{"formula": "orthorhombic Cu4Er3Si4", "sg": "Immm, No. 71", "xc": "r2SCAN", "formation energy from the elements [eV atom⁻¹]": -0.7}
{"formula": "cubic ZnFe2Ta", "sg": "Fm-3m, No. 225", "xc": "r2SCAN", "formation energy from the elements [eV atom⁻¹]": 0.1}
{"formula": "triclinic C6H3KN8O9", "sg": "P-1, No. 2", "xc": "r²SCAN+rVV10", "formation energy from the elements [eV atom⁻¹]": -0.2}
{"formula": "cubic Pd3Te", "sg": "Fm-3m, No. 225", "xc": "r2SCAN", "formation energy from the elements [eV atom⁻¹]": -0.2}
{"formula": "tetragonal CuYAs2", "sg": "P4/nmm, No. 129", "xc": "r2SCAN", "formation energy from the elements [eV atom⁻¹]": -0.9}
{"formula": "Sc6P2TeSe3", "sg": "C2/m", "xc": "r2SCAN", "formation energy from the elements [eV atom⁻¹]": -1.7}
{"formula": "rhombohedral Zr4ScS8", "sg": "R-3m, No. 166", "xc": "r2SCAN", "formation energy from the elements [eV atom⁻¹]": -1.9}
{"formula": "trigonal Cu2CeCsAs2", "sg": "P-3m1, No. 164", "xc": "r2SCAN", "formation energy from the elements [eV atom⁻¹]": -0.8}
{"formula": "tetragonal Ca4SrBa15", "sg": "P4/mmm, No. 123", "xc": "r2SCAN", "formation energy from the elements [eV atom⁻¹]": 0.0}
{"formula": "orthorhombic In9Pd2Ca3", "sg": "Immm, No. 71", "xc": "r2SCAN", "formation energy from the elements [eV atom⁻¹]": -0.5}
{"formula": "tetragonal ZnTa8", "sg": "I4/mmm, No. 139", "xc": "r2SCAN", "formation energy from the elements [eV atom⁻¹]": 0.0}
{"formula": "tetragonal PbLa2Te", "sg": "P4/mmm, No. 123", "xc": "r²SCAN+rVV10", "formation energy from the elements [eV atom⁻¹]": -1.4}
{"formula": "monoclinic Au3SrSi2", "sg": "C2/m, No. 12", "xc": "r2SCAN", "formation energy from the elements [eV atom⁻¹]": -0.4}
{"formula": "tetragonal NiFeTi2", "sg": "P4/mmm, No. 123", "lab value": "NiFeTi2 (alloy, Pm-3m): formation enthalpy = -136.8 kJ/mol (300 K, solution calorimetry in liquid Al)", "xc": "r2SCAN", "formation energy from the elements [eV atom⁻¹]": -0.3}
{"formula": "orthorhombic SnPt", "sg": "Pnma, No. 62", "lab value": "SnPt (NiAs type, P63/mmc): formation enthalpy = -117 kJ/mol (298 K)", "xc": "r2SCAN", "formation energy from the elements [eV atom⁻¹]": -0.5}
{"formula": "CaNb4Se8", "sg": "C2/m", "xc": "r2SCAN", "formation energy from the elements [eV atom⁻¹]": -1.2}
{"formula": "triclinic Ir2Cu2Ca5O12", "sg": "P1, No. 1", "xc": "r2SCAN", "formation energy from the elements [eV atom⁻¹]": -2.0}
{"formula": "hexagonal Zn3Pt2Mg", "sg": "P6/mmm, No. 191", "xc": "r2SCAN", "formation energy from the elements [eV atom⁻¹]": -0.5}
{"formula": "hexagonal InAuCa", "sg": "P6_3/mmc, No. 194", "xc": "r2SCAN", "formation energy from the elements [eV atom⁻¹]": -0.7}
{"formula": "tetragonal SnYLa2N", "sg": "P4/mmm, No. 123", "xc": "r²SCAN+rVV10", "formation energy from the elements [eV atom⁻¹]": -1.2}
{"formula": "Zr6FeP2", "sg": "P-62m", "xc": "r2SCAN", "formation energy from the elements [eV atom⁻¹]": -0.8}
{"formula": "Sr4RhCuZn2", "sg": "P-6m2", "xc": "r²SCAN+rVV10", "formation energy from the elements [eV atom⁻¹]": -0.2}
{"formula": "tetragonal Pd12La4P", "sg": "I4mm, No. 107", "xc": "r2SCAN", "formation energy from the elements [eV atom⁻¹]": -0.9}
{"formula": "Hf2Si", "sg": "P-62m", "lab value": "Hf2Si (I4/mcm): formation enthalpy = -188.3 kJ/mol", "xc": "r2SCAN", "formation energy from the elements [eV atom⁻¹]": -0.7}